PBEsol gives CdSiN2 (I-42d) ((001) biaxial strain, ε = -1.5%) a theoretical smallest direct gap of 2.333 eV.

HSE06 predicts that ordered AlP0.5Sb0.5 (C2/m) has a lowest optical phonon at the zone centre (negative if imaginary) of 107.9 cm⁻¹.

PET-OMat-S (machine-learned potential) predicts that the cadmium selenide CdSe (Fm-3m) ((001) biaxial strain, ε = +2%) has an energy relative to the unstrained cell of 6.282 meV/atom and a mean in-plane stress, positive in tension of 2.012 GPa.

HSE06 gives Cr3WSb8 (P422) (-1.2% biaxial strain in the (110) plane) a magnetic moment of 0.88 μB/atom.

HISS gives the sodium oxide NaO (C2/m) a theoretical smallest direct gap of 5.176 eV.

HISS+SOC gives Hg4SSe2Te (P-4m2) a volume of 29.0 Å³/atom.

LDA predicts that SrGaB2S6 (R-3) has a density of states within about 0.4 eV of the Fermi level of 0.619 states/eV per atom.

PET-MAD-S 1.6 (machine-learned potential) predicts that In6N2P2SbAs (P1) has a formation energy of -0.14 eV/atom.

PBEsol predicts that the lithium calcium silicide Li2CaSi (F-43m) (remark: without LO-TO splitting) has a highest zone-center phonon of 326 cm-1.

HSE06+D3(BJ) predicts that InSbS3 (C2/m) (biaxially strained by +1% in the (100) plane, cell otherwise fixed) has a lowest optical phonon at the zone centre (negative if imaginary) of -38.47 cm⁻¹.

r²SCAN predicts that the zirconium palladium antimonide Zr2PdSb3 (P-4m2) has a density of 8.031 g/cm³, a mean distance to the nearest neighbour of 2.913 Å, a lattice constant a of 3.954 Å, a lattice constant c of 8.652 Å and a mean distance from the Pd site to its 8 nearest neighbours of 2.903 Å.

PBEsol predicts that Na2SrS2 (P-3m1) has an electron effective mass of 0.27 m_e.

LDA gives GeSbSe3 (R-3) a bulk modulus of 35 GPa.

WC gives intermetallic Ag3CuAl2 (Pm) a theoretical band gap of 0.00 eV.

HSE06 predicts that intermetallic BaHfBi2 (R-3m) (biaxially strained by +2% in the (0001) plane, cell otherwise fixed) (remark: without LO-TO splitting) has a highest zone-center phonon of 120 cm-1.

GLLB-SC predicts that the barium selenide BaSe3 (P-421m) (at a pressure of 0.5 GPa) has a theoretical band gap of 2.07 eV. Measurements on BaSe3 (P-421m) at ambient pressure find a band gap of 1.6 eV (powder, optical absorption edge).